Benchmark for SrAuSi3 (I4mm)

### Superconducting temperature
| source | value | notes |
|---|---|---|
| anisotropic Eliashberg theory in r2SCAN | 1.5 K | calculated |
| isotropic Eliashberg theory in r2SCAN | 1.3 K | calculated |
| PBEsol+SOC, by Allen and Dynes formula | 0.69 K | calculated |
| PBEsol+SOC, by McMillan's formula | 0.68 K | calculated |
| DFT-r2SCAN | 1.3 K | calculated |
| PBEsol+SOC | 0.54 K | calculated |
| r2SCAN, by McMillan's formula | 1.6 K | calculated |
| r2SCAN, by Allen and Dynes formula | 1.6 K | calculated |
| Eliashberg theory (on r2SCAN's linear response, with PBEsol's spin-orbit correction), by isotropic Eliashberg theory | 1.2 K | calculated |
| expt. | 1.54 K | by magnetisation and transport measurements, on a polycrystal |
| expt. | 1.6 K | BaNiSn3 type, polycrystal, zero magnetic field, electrical resistivity |

### Lattice constant c
| source | value | notes |
|---|---|---|
| r2SCANh | 9.964 Å | calculated |
| DFT-r2SCAN | 9.936 Å | calculated |
| DFT-PBEsol | 9.881 Å | calculated |
| r2SCAN0 | 9.967 Å | calculated |
| DFT-HSE06 | 9.998 Å | calculated |
| B3LYP | 10.22 Å | calculated |
| PBE0 | 9.999 Å | calculated |
| DFT-PBE | 9.963 Å | calculated |
| HSE06+D3 | 9.827 Å | calculated |
| HSEsol | 9.895 Å | calculated |
| r2SCAN+D4 | 9.901 Å | calculated |
| LAK | 9.966 Å | calculated |
| DFT (LDA) | 9.767 Å | calculated |
| SCAN | 9.811 Å | calculated |
| expt. | 9.947 Å | - |

### Debye temperature
| source | value | notes |
|---|---|---|
| DFT-r2SCAN | 333 K | calculated |
| rVV10 | 294 K | calculated |
| MS2 | 332 K | calculated |
| optB88-vdW | 301 K | calculated |
| BEEF-vdW | 301 K | calculated |
| DFT-HSE06 | 336 K | calculated |
| PBE0 | 333 K | calculated |
| LAK | 328 K | calculated |
| revTPSS | 331 K | calculated |
| DFT-PBEsol | 326 K | calculated |
| vdW-DF3-opt2 | 315 K | calculated |
| revPBE+D3 | 332 K | calculated |
| DFT (LDA) | 332 K | calculated |
| DFT-PBE | 310 K | calculated |
| expt. | 410 K | BaNiSn3 type, polycrystal, calorimetric, specific heat |